crystal, space group, system, method, remark, result, lab value
rock-salt YAs, Fm-3m, -, DFT (PBE), without LO-TO splitting, highest-frequency Γ mode without LO–TO splitting 177 cm⁻¹, -
W3Hf4MoSi8, Pm, -, DFT (PBEsol), -, E_f -0.43 eV/atom, -
InAlO3, R3c, +1.5% biaxial strain in the (0001) plane, DFT (PBE), -, atomic volume 10.8 Å^3/atom, -
WS2, P63/mmc, +1.2% biaxial strain in the (0001) plane, PBE+D3(BJ), without LO-TO splitting, highest-frequency Γ mode without LO–TO splitting 434 cm⁻¹, "unstrained WS2 (P63/mmc): highest zone-centre phonon 438.3 cm⁻¹ (powder, 300 K, infrared reflectance)"
Zn3P2O8, C2/c, -, DFT (PBE), -, conduction-band effective mass 0.44 m₀, -
Pb2TiSnO6, I4mm, "+1.6% biaxial strain in the (001) plane, other dimensions held", DFT-LDA, doubtful, hole effective mass (harmonic mean over directions) 1.596 m₀, -
CuPt-ordered In0.5Ga0.5Sb, -, -, PBE+D3(BJ), -, lowest zone-centre optic mode frequency (negative when imaginary) 34.63 cm⁻¹, -
In3GaAlSb5, P1, P1 order with 47% unlike pairs, DFT (PBEsol), doubtful: it includes the strain energy of another functional's geometry, E_f -0.07 eV/atom, -
CsB2C6, Amm2, -1.6% uniaxial strain along [010], DFT (PBE), -, lattice parameter along the a axis 6.096 Å; unit-cell parameter b 5.018 Å; unit-cell parameter c 9.111 Å; ρ 2.700 g/cm³; average distance from each atom to its closest neighbor 1.656 Å; minimum distance from C to its nearest neighbors 1.418 Å, -
B-Nb2O5, C2/c, -, DFT (PBE), -, theoretical minimum direct energy gap 2.698 eV, "Nb2O5 (orthorhombic, Pbam): band gap 3.5 eV"
Sc2InGaO6, P-6m2, -, PBEsol0, -, theoretical E_gap 4.63 eV, -
NiMn, P4/mmm, -1.5% uniaxial strain along [001], DFT (PBE), doubtful, average DOS within approximately ±0.4 eV of the Fermi level 0.917 states/eV per atom, -
cubic perovskite RbPbBr3, -, at 6 GPa, WC, -, conduction-band effective mass 0.12 m₀, -
CoNiIn2, P4/mmm, -, DFT-LDA, -, average DOS within approximately ±0.2 eV of the Fermi level 0.633 states/eV per atom; Fermi velocity averaged over the Fermi surface 4.117 10⁵ m/s; spin polarisation of the electronic states near the Fermi level -2.99 %; maximum local spin moment 0.428 Bohr magnetons, -
zinc-blende SiGe, F-43m, -2% uniaxial strain along [111], Tersoff (force field), without LO-TO splitting, highest-frequency Γ mode without LO–TO splitting 461 cm⁻¹, "Si0.5Ge0.5 (diamond-type random alloy, Fd-3m): highest zone-centre phonon 490 cm⁻¹ (film, 300 K, Raman scattering)"
YScAl2N4, P2/m, -0.5% biaxial strain in the (001) plane, optB88-vdW, -, theoretical minimum direct energy gap 0.758 eV, -
ordered Al0.75In0.25, I4/mmm, -, PBE+D3(BJ), -, atomic volume 18.5 Å^3/atom, -
Cu5As, R32, -, SevenNet-l3i5 (machine-learned potential), -, atomic volume 12.7 Å^3/atom, -
NaNbO2S, P4/mmm, at 10 GPa, DFT (PBEsol), doubtful, conduction-band effective mass 0.22 m₀, -
SrBaRu2O6, I-42m, -, SevenNet-l3i5 (machine-learned potential), -, E_f -1.72 eV/atom, -
thortveitite-type Cd2As2O7, C2/m, -, DFT (PBEsol), -, conduction-band effective mass 0.27 m₀, -
Hf3VS8, P2/m, -, PBE+D3(BJ), -, atomic volume 20.4 Å^3/atom, -
ordered Si0.5Ge0.25Sn0.25, P3m1, +1.2% biaxial strain in the (10-10) plane, PET-MAD-S 1.6 (machine-learned potential), -, atomic volume 24.7 Å^3/atom, -
Ta3AlC, Pm-3m, -, SevenNet-l3i5 (machine-learned potential), -, bulk modulus B 246 GPa, -
AlRe3, R-3m, -, DFT (PBEsol), -, atomic volume 14.4 Å^3/atom, -
La2HfGeO7, Cm, at 5 GPa, HSE06@PBE, -, theoretical E_gap 4.46 eV, -
Sn3PbS2Se2, -, "two-dimensional crystal, +1.5% biaxial strain in its plane", DFT (PBEsol), -, "strain energy Es 3.066 meV per atom; average in-plane stress σ2D (+ tensile, − compressive) 0.826 N/m", -
Au7Zn, P2/m, -, DFT (PBEsol), -, atomic volume 16.7 Å^3/atom, -
LiCl, P63mc, at 4 GPa, DFT (PBE), -, lattice parameter along the a axis 3.773 Å; unit-cell parameter c 5.989 Å; ρ 1.907 g/cm³; average distance from each atom to its closest neighbor 2.287 Å; minimum distance from Cl to its nearest neighbors 2.287 Å; first-shell Cl bond distance (max.) 2.297 Å, "LiCl (Fm-3m) at ambient pressure: density 2.1 g/cm³ (given as relative density); LiCl (P63mc): a = 3.852, c = 6.118 Å (film, 223 K, powder X-ray diffraction)"
hexagonal ZnSe, -, started as wurtzite, vdW-DF2, -, theoretical minimum direct energy gap 0.870 eV, band gap 2.8 eV (wurtzite)
MnZnS2, Cm, -0.75% biaxial strain in the (010) plane, DFT (PBEsol), -, maximum local spin moment 3.972 Bohr magnetons; strain energy Es 0.826 meV per atom; direction-averaged in-plane stress σip (positive for tension) -0.833 GPa, -
PtNi3Ge4, Pm, +3% biaxial strain in the (001) plane, DFT (PBE), -, density of states at the Fermi level 0.305 states/eV per atom; strain energy Es 15.04 meV per atom; direction-averaged in-plane stress σip (positive for tension) 5.364 GPa, -